Simulation summary

PET-OMAD-S (machine-learned potential) gives CaAs2O6 (P-31m, no. 162) (remark: without LO-TO splitting) a highest optical phonon frequency at Γ of 723 cm-1.
GFN1-xTB (tight binding) predicts that ordered Ge0.5Si0.5C (P-6m2, no. 187) (-0.5% [11-20] uniaxial strain) (remark: without LO-TO splitting) has a highest optical phonon frequency at Γ of 890 cm-1.
LC-ωPBE predicts that RbK3Na2P2 (P3m1) (on the lattice of RbK3Na2As2) (remark: without LO-TO splitting) has a highest optical phonon frequency at Γ of 197 cm-1.
DFT-r2SCAN predicts that AgCaScF6 (P3, no. 143) (remark: without LO-TO splitting) has a highest optical phonon frequency at Γ of 435 cm-1.
MACE-MPA-0 (machine-learned potential) gives SrCaLa2Au (P4/mmm) (remark: without LO-TO splitting) a highest optical phonon frequency at Γ of 191 cm-1.
DFT-PBEsol gives Pb3ZnSTe3 (R3m, no. 160) (lattice fixed to that of Hg3ZnSTe3) (remark: without LO-TO splitting) a highest optical phonon frequency at Γ of 344 cm-1.
PET-OMAD-S (machine-learned potential) gives NaScAg2Cl6 (R3, no. 146) (remark: without LO-TO splitting) a highest optical phonon frequency at Γ of 284 cm-1.
rVV10 predicts that GeSSe (P3m1) (remark: without LO-TO splitting) has a highest optical phonon frequency at Γ of 350 cm-1.
SG4 predicts that BaMgSe2 (P63/mmc, no. 194) (remark: without LO-TO splitting) has a highest optical phonon frequency at Γ of 275 cm-1.
DFT-PBEsol predicts that CaGe4O9 (C2) (remark: without LO-TO splitting) has a highest optical phonon frequency at Γ of 864 cm-1.
PET-OMat-S+D3(BJ) (machine-learned potential) gives AgHgAlTe3 (Cm, no. 8) (remark: without LO-TO splitting) a highest optical phonon frequency at Γ of 325 cm-1.
SevenNet-0 (machine-learned potential) gives ZrGeO4 (C2/m) (remark: without LO-TO splitting) a highest optical phonon frequency at Γ of 879 cm-1. In experiments on ZrGeO4 (I41/a), the highest zone-centre phonon is 802 cm⁻¹ (powder, Raman spectroscopy).